## ordered Mg0.5Zn0.5GeO3 (R3), uniaxial strain ε = +1.2% along [11-20]
DFT (LDA) results
electron effective mass: 0.27 m₀

## Sn2SbAuTe5 (P3m1)
SevenNet-l3i5 (machine-learned potential) results
formation energy per atom: -0.16 eV per atom

## gallium monosulfide, freestanding sheet
HSE06@PBE results
theoretical bandgap: 3.36 eV

## AgCl (Pm-3m)
PET-OMAD-S+D3(BJ) (machine-learned potential) results
volume: 17.7 A^3/atom
experiment: AgCl (Fm-3m): volume = 21.33 Å³/atom (diffraction)

## nickel
DFT-PBEsol results
D(E) averaged from about 0.2 eV below to about 0.2 eV above EF: 1.639 states/eV per atom
mean Fermi speed: 2.891 10⁵ m/s
spin polarization P close to the Fermi level: -79.76 %
GH: 107.4 GPa
Young's modulus E in the Hill approximation: 278.4 GPa
elastic modulus C11: 316.0 GPa
experiment: shear modulus = 80 GPa, Young's modulus = 200 GPa (annealed), C11 = 246.5 GPa (single crystal, 293 K, adiabatic)

## intermetallic MnPdAgIn (F-43m)
MACE-MPA-0 (machine-learned potential) results
formation energy per atom: -0.16 eV per atom

## ordered In0.5Al0.5Sb (Cm), (010) in-plane biaxial strain of +1.5%
PET-MAD-S 1.6 (machine-learned potential) results
strain energy Es: 3.871 meV/atom
mean biaxial stress (tension positive): 1.299 GPa

## cementite-type trinickel carbide
DFT-PBEsol results
volume: 9.0 A^3/atom

## scandium copper titanium oxide (ScCuTi2O6) (I-42m)
DFT-PBE results
formation energy per atom: -2.51 eV per atom

## Sc2Tl (P63/mmc)
PW91 results
D(E) averaged from about 0.2 eV below to about 0.2 eV above EF: 1.465 states/eV per atom

## gallium mononitride, ε = +2.4% along [1-100], all other strain components zero
PET-OMAD-S (machine-learned potential) results
strain energy Es: 6.395 meV/atom
σ_uniaxial (tensile > 0): 7.434 GPa

## hieratite (KSF)
DFT-PBE results
volume: 15.9 A^3/atom
experiment: volume = 14.99 Å³/atom (diffraction)